First-principles data

[PBEsol] ZnGeN2 (space group R3m), (11-20) surface, 9.7 Å film (remark: doubtful: it includes the strain energy of another functional's geometry): specific surface energy = 1.30 J/m^2
[MS2] Au2Bi (space group Fd-3m), neutral Bi vacancy, 24-atom cell: DOS near E_F (about ±0.4 eV) = 0.325 states/eV per atom
[r2SCAN] ordered Zr0.4Ti0.6N (space group #139): a = 3.121 Å, c = 21.93 Å
[MACE-MPA-0+D3(BJ) (machine-learned potential)] alpha-Si3N4 (space group #159), neutral H interstitial (H_i), 28-atom cell, Si-rich: energy of formation = 0.46 eV
[PET-OMat-S (machine-learned potential)] AlCo (space group #198), neutral antisite Al on the Co sublattice (AlCo), 32-atom cell, Co-rich: energy of formation = 1.01 eV
[RPBE] AgLi3(0001) surface (space group #194), 11.6 Å film (remark: doubtful: it includes the strain energy of another functional's geometry): specific surface energy = 0.59 J/m^2
[PBE] Sc2AlInN4 (space group Pmm2) (remark: doubtful): hole effective mass (harmonic mean over directions) = 0.613 m₀
[PBEsol] Ag(0001) surface (space group #166), 7.0 Å film: E_vac − E_F = 4.73 eV; vs measured: Ag (Fm-3m): work function 4.6 eV (approximate)
[r²SCAN+rVV10] BN (space group P-6m2): a = 2.502 Å, c = 6.449 Å, ρ_calc = 2.357 g cm⁻³, average nearest-neighbor distance = 1.445 Å, mean interlayer distance = 3.224 Å; vs measured: a = 2.504, c = 6.674 Å (α-BN, graphite type); BN (cubic, F-43m): density 3.48 g/cm³ (theoretical full density)
[r2SCAN] Si4C3Ge (space group Amm2), Sb substituting for Ge, 1 in 4: DOS near E_F (about ±0.4 eV) = 0.088 states/eV per atom
[r2SCAN] rock-salt HfC (remark: doubtful: it includes the strain energy of another functional's geometry): ΔE_f = -1.14 eV/atom; vs measured: formation enthalpy -227 kJ/mol (298 K, combustion calorimetry)
[PW91] AlBN2(010) surface (space group #26), 20.1 Å film: ionization energy = 5.26 eV
[MACE-MPA-0+D3(BJ) (machine-learned potential)] diaspore (HAlO2) (space group #62), (010) slab, 4.3 Å film: specific surface energy = 1.79 J/m^2; vs measured: HAlO2 (boehmite, Cmcm): mean surface energy 0.5 J/m² (surface enthalpy)
[PBE+D3(BJ)] BaSi2(11-20) surface (space group #191), 16.4 Å film (remark: doubtful): DOS near E_F (about ±0.2 eV) = 0.373 states/eV per atom
[r²SCAN+D3(BJ)+SOC] BiSbN2F2 (space group #15), sheet, 1 layer (remark: doubtful: it includes the strain energy of another functional's geometry): ΔE_f = -0.68 eV/atom
[SevenNet-l3i5 (machine-learned potential)] Ta2O5 (space group #59): cell volume per atom = 14.2 Å³/atom; vs measured: Ta2O5 (Pmmm): volume 12.73 Å³/atom (diffraction)
[PBE] NbTiC (space group #156), Zr-on-Nb substitution (ZrNb), 1 in 9: substitution energy E_sub = 0.12 eV
[PBE+D3(BJ)] InSb3Te6 (space group #8): ΔE_f = -0.15 eV/atom
[PBE] In3P2Sb (space group I-4m2), (100) surface, 10.8 Å film (remark: doubtful: it includes the strain energy of another functional's geometry): specific surface energy = 0.49 J/m^2
[SevenNet-0 (machine-learned potential)] GeSi2N4 (space group #6), Ga-on-Ge substitution (GaGe) (site 1 of 2), 1 in 4: substitution energy E_sub = 0.60 eV
[r²SCAN+rVV10] germanane (GeH) (space group #164), sheet, 2 layers: hole effective mass (harmonic mean over directions) = 0.114 m₀
[PET-OMat-S (machine-learned potential)] gamma-Ni: Voigt–Reuss–Hill shear modulus = 93.11 GPa, Young's modulus (Voigt–Reuss–Hill average) = 242.8 GPa, stiffness matrix element C11 = 283.6 GPa, stiffness matrix element C12 = 168.2 GPa, stiffness matrix element C44 = 128.3 GPa, ν (Hill average) = 0.304; vs measured: shear modulus 76 GPa (electroformed), Young's modulus 210 GPa (approximate), C11 250.8 GPa (single crystal, 298 K), C12 153 GPa (298 K), C44 124.7 GPa (cubic, single crystal, 298 K), Poisson's ratio 0.312 (fcc)
[PBE] WTiO5 (space group #26): calculated width of the largest electronic gap close to E_F = 2.257 eV, calculated energy of the lowest unoccupied state relative to the highest occupied state = 2.257 eV
[LDA] ordered In0.5Ga0.5Sb (space group #156) (remark: doubtful): Voigt–Reuss–Hill shear modulus = 25.15 GPa, Young's modulus (Voigt–Reuss–Hill average) = 64.54 GPa, stiffness matrix element C11 = 83.39 GPa, stiffness matrix element C12 = 34.45 GPa, stiffness matrix element C13 = 26.69 GPa, stiffness matrix element C33 = 104.3 GPa